Simulation summary

With r²SCAN, we obtain for Sr4PI5 (space group C2/m) a cell volume per atom of 41.7 Å³ per atom. With r2SCAN+rVV10, we obtain for Bi₃Te₄ (space group R3̄m) a cell volume per atom of 34.5 Å³ per atom. With r2SCAN+rVV10, we obtain for AsInSi (space group Imm2) a cell volume per atom of 25.1 Å³ per atom. Calculations on CuIn₃P₂S₂ (space group P4̄m2) with r²SCAN yield a cell volume per atom of 23.5 Å³ per atom. Calculations on HfSiO4 (space group I41/amd) with r2SCAN+U yield a cell volume per atom of 10.8 Å³ per atom. In experiments on HfSiO4 (I41/amd), the volume is 10.73 Å³/atom (diffraction). With r²SCAN, we obtain for AgNaS₅ (space group P2/c) a cell volume per atom of 24.2 Å³ per atom. Calculations on CeLi₂MnO₄ (space group I4̄m2) with r2SCAN+U yield a cell volume per atom of 11.4 Å³ per atom. Calculations on KHCO2 (space group Cmcm) with r²SCAN yield a cell volume per atom of 13.7 Å³ per atom. With r2SCAN+rVV10, we obtain for AuPb₄Rb₃ (space group Pmmn) a cell volume per atom of 39.8 Å³ per atom. With HSE06, we obtain for wurtzite cadmium oxide (space group P6₃mc) a cell volume per atom of 16.3 Å³ per atom. In the lab, CdO (Fm-3m) shows a volume of 12.94 Å³/atom (diffraction). With r²SCAN, we obtain for O₆Sc₂Sr₃ (space group R3̄c) a cell volume per atom of 14.2 Å³ per atom. With GGA-PBEsol, we obtain for Ga₈Ni₃Y₃ (space group Immm) a cell volume per atom of 16.6 Å³ per atom.